1. tetragonal Si$_{9}$Sb (I$\bar{4}$m2): r²SCAN+rVV10 width of the hyperbolic range of photon energy 0.00 eV, chroma C* 14, lightness L* 67, redness a* -4, yellowness b* -14, least plasma energy over polarisations 2.25 eV
2. 1T-Ta2CS2 (P-3m1): GGA-PBEsol coherence length without defects 470 nm, product of λ and the phonons' mean square energy 506 meV², spread of the superconducting gap over the Fermi surface 50 %, London penetration depth without defects 61 nm, logarithmic mean energy of the phonons that couple 18.9 meV
3. trigonal Mg$_{2}$ZnP$_{2}$ (P3m1): r²SCAN, of the electrons alone, at long wavelengths refractive index 3.048, birefringence 0.075
4. rhombohedral Ac$_{2}$CCl$_{2}$ (R$\bar{3}$m): r²SCAN+D4 density 6.23 g/cm³, energy above competing phases 158 meV/atom
5. LiLuO2 (R-3m): HSE calculated least direct gap 6.30 eV
6. tetragonal Th(CN$_{2}$)$_{2}$ (P4/mmm): r²SCAN energy of formation -0.74 eV per atom
7. trigonal Pb$_{2}$CdF$_{6}$ (P$\bar{3}$m1): HSE calculated band gap 5.04 eV
8. orthorhombic TaCoB$_{2}$ (Pnma): r²SCAN volume 9.4 Å³ per atom
9. tetragonal LiYSb$_{2}$ (P4/nmm): r²SCAN+rVV10 energy of formation -0.94 eV per atom
10. MoO$_{3}$-II (P2$_{1}$/m): r²SCAN+D4 density 4.76 g/cm³ [experiment: MoO3 (orthorhombic, Pnma): density = 4.69 g/cm³]
11. tetragonal SrNiSi$_{3}$ (I4mm): r²SCAN volume 17.0 Å³ per atom
12. K2TiSi3O9 (P63/m): r²SCAN volume 13.2 Å³ per atom [experiment: volume = 13.14 Å³/atom (diffraction)]
13. rhombohedral KTlSb$_{2}$Te$_{4}$ (R$\bar{3}$m): r²SCAN, of the electrons alone birefringence 1.516, refractive index 4.146
14. tetragonal WTeBr$_{4}$ (I4): r²SCAN+rVV10 volume 32.8 Å³ per atom
15. cubic UNpCo$_{2}$ (P2$_{1}$3): r²SCAN density 16.06 g/cm³, energy above competing phases 38 meV/atom, cohesive energy 4.87 eV/atom, states at Fermi level 1.09 per eV per atom
16. tetragonal Tl$_{2}$HgGeS$_{4}$ (I$\bar{4}$2m): r²SCAN+rVV10 density 6.84 g/cm³, energy above competing phases 7 meV/atom, cohesive energy 3.15 eV/atom
17. Mg2Pt5Zn3 (Pmmm): r²SCAN volume 14.6 Å³ per atom
18. monoclinic NaTe$_{2}$O$_{6}$ (C2/m): GGA-PBEsol net moment 0.00 μB per atom
19. monoclinic Rb$_{2}$Y$_{2}$W$_{3}$O$_{13}$ (C2/c): r²SCAN electronic permittivity 2.73, lowest optical vibration at Γ 11 cm⁻¹, highest vibration at Γ, with the longitudinal shift 978 cm⁻¹
20. Ca(HSeO3)2·H2O (P-1): the Bethe-Salpeter equation (on r²SCAN's bands) total oscillator strength of the first bright exciton 0.40 per nm³, height of the lowest singlet exciton above the lowest triplet 989.2 meV, best-polarised oscillator strength of the first bright exciton 1.2 per nm³, binding energy of the lowest singlet exciton by the Bethe-Salpeter equation 1.513 eV, height of the first bright exciton above the lowest singlet 25 meV, separation of the lowest singlet from the first that isn't dark 25 meV
21. SrPd9Sb2P3 (P4mm): r²SCAN volume 17.1 Å³ per atom
22. Li5BCH2 (P-3m1): r²SCAN energy of formation -0.33 eV per atom
23. hexagonal YAl$_{4}$B (P6/mmm), wavelength: 250, thickness: 10: GGA-PBE chroma C* 4, share of sunlight that a flat surface absorbs 32 %, transmittance of daylight through a film 10 nm thick 17 %, width of the hyperbolic range of photon energy 0.00 eV, contrast of the reflectance between polarisations at 250 nm 2 points
24. hexagonal MgS (P6$_{3}$mc): r²SCAN largest coupling of a longitudinal thickness vibration 3.8 %, largest longitudinal piezoelectric strain coefficient 8.1 pC/N, largest longitudinal piezoelectric stress coefficient 0.47 C/m², largest transverse coefficient e31,f of a clamped film 0.41 C/m², largest longitudinal piezoelectric voltage coefficient 129.0 mV m/N, largest harvesting figure e31,f²/ε 2.8 GPa